Simulation summary

HfWO4 (No. 4) was studied in r²SCAN+U, where its bulk modulus B_0 equals 238 GPa.
Within r²SCAN, MgNi2Pd5 (No. 123) is found to have a volume of 14 A^3/atom.
Within diffusion Monte Carlo on cohesion (with LDA's fixed nodes), Ca2Mg7Al3P9 (No. 173) is found to have an E_coh (DMC) of 3.47 eV/atom.
Within r²SCAN, HfFeAlH (No. 12) is found to have a G of 96 GPa and a Young's modulus E of 232 GPa.
NdCrAsO (No. 129) was studied in r²SCAN, where its crystal density equals 6.57 g/cm^3, its decomposition energy (negative if stable) equals 16 meV atom⁻¹ and its N(E_F) equals 0.45 per eV per atom.
Na2NbSe3 (P-31m) (bands: r2scan, kelvin: 600) was studied in r²SCAN+DMFT on the frontier bands at 600 K, paramagnetic, where its computed electronic gap of the paramagnetic phase from dynamical mean-field theory applied to the frontier bands equals 0.0 eV and its long-time local moment m_z (frontier-band DMFT, PM phase) equals 0.7 Bohr magnetons.
Within r²SCAN, Nb3Pd(310) surface (No. 223) is found to have a surface energy σ of 2.5 J m-2.
Within r²SCAN+U, Ni2MnGeO6 (No. 1) (remark: the magnetic order is undecided) is found to have a site magnetic moment (max.) of 3.36 Bohr magnetons, a saturation magnetization of 0.79 T and a min(E_non-FM) − E_FM of 0.2 meV per magnetic atom.
Within r²SCAN, CoSi9 (P-3m1) is found to have a net spin moment of 0.0 μ_B/atom.
Al2O2(CO3) (No. 4) was studied in r²SCAN+rVV10, where its crystal density equals 2.71 g/cm^3, its decomposition energy (negative if stable) equals 101 meV atom⁻¹ and its cohesive energy per atom equals 6.20 eV/atom.
Au2(O2)F6 (C2/m) was studied in r²SCAN+rVV10, where its site magnetic moment (max.) equals 0.56 Bohr magnetons, its saturation magnetization equals 0.00 T and its min(E_non-FM) − E_FM equals -31 meV per magnetic atom.
Within r²SCAN+D4, W2O5I2 (No. 15) is found to have a net spin moment of 0.0 μ_B/atom.
Within r²SCAN+DMFT at 600 K with a fixed double counting, paramagnetic, MnTiN (No. 129) (double counting: fixed, bands: r2scan, kelvin: 600) is found to have an energy gap from paramagnetic DMFT of 0.0 eV, a max. long-lived local moment m_z (DMFT, PM phase) of 3.06 Bohr magnetons and a largest instantaneous local magnetic moment along one axis from DMFT of 3.39 Bohr magnetons.
Within r²SCAN+U, HfTi3O5 (No. 12) is found to have a formation enthalpy of -3.0 eV/atom.
Within r²SCAN, BaMnIrO6 (No. 163) is found to have a crystal density of 6.16 g/cm^3 and a cohesive energy per atom of 5.06 eV/atom.
SrBeSi(10-12) surface (No. 194) was studied in r²SCAN, where its surface energy σ equals 1.0 J m-2.
Within r²SCAN+rVV10, NiAlAsSe (P-3m1) is found to have a volume of 19 A^3/atom.
Within HSE, K2Na2Tc2O3(PO4)2 (No. 155) is found to have a formation enthalpy of -2.1 eV/atom.
Within r²SCAN, with a whole hole, α-LiAlH4 (element: Al, hole: whole) is found to have a first-inflection energy of the aluminum K absorption edge with a full 1s core hole of 1562.3 eV, an energy of the first absorption maximum at the aluminum K edge in the full-core-hole (FCH) approximation of 1562.7 eV, an absorption cross-section at the first Al K-edge peak with a full core hole of 0.450 Mb and a position of the aluminum K-edge absorption maximum in the full core-hole (FCH) approximation of 1562.7 eV.
BaMn4F12 (No. 123) was studied in r²SCAN, where its G equals 30 GPa and its Young's modulus E equals 81 GPa.
When NbO2F (alloy, Pm-3m) is measured, the band gap is 3.29 eV (UV-vis diffuse reflectance). Within DD-RSH-CAM with spin-orbit coupling, NbO2F (No. 84) is found to have a computed energy gap of 6.5 eV.
Within a fit to the RPA's screening (on r²SCAN's bands), BaSrYTaO6 (Pc) is found to have a reciprocal screening length of 1.40 Å⁻¹.
Cr2WSe5 (C2/m) was studied in r²SCAN+rVV10, where its crystal density equals 6.84 g/cm^3, its decomposition energy (negative if stable) equals 109 meV atom⁻¹, its cohesive energy per atom equals 4.32 eV/atom and its N(E_F) equals 0.15 per eV per atom.
MnGa(001) surface (No. 4) was studied in r²SCAN, where its vacuum work function equals 3.9 eV.
Within r²SCAN+rVV10, the (10-12) surface of MgTe (P-3m1) is found to have a surface energy σ of 0.1 J m-2.
The (110) surface of Cs2MgGe4 (Cmcm) was studied in r²SCAN (remark: may be polar), where its surface energy σ equals 0.3 J m-2.
Within r²SCAN, Bi3ScIr4O14 (No. 166) is found to have a computed energy gap of 0.0 eV.
Within r²SCAN+U, MnFeIn2O6 (No. 73) is found to have a volume of 12 A^3/atom.
Within r²SCAN, W9C (C2/m) is found to have a volume of 15 A^3/atom.
MgCd2FeSn2O8 (No. 5) was studied in r²SCAN+U, where its crystal density equals 6.19 g/cm^3 and its decomposition energy (negative if stable) equals -5 meV atom⁻¹.
Co15Ni2Pd (No. 162) was studied in r²SCAN, where its site magnetic moment (max.) equals 2.11 Bohr magnetons, its saturation magnetization equals 1.77 T, its abs(P(E_F)) equals 59 % and its min(E_non-FM) − E_FM equals 55 meV per magnetic atom.
Within r²SCAN, Heusler Fe2VAl is found to have a net spin moment of 0.0 μ_B/atom.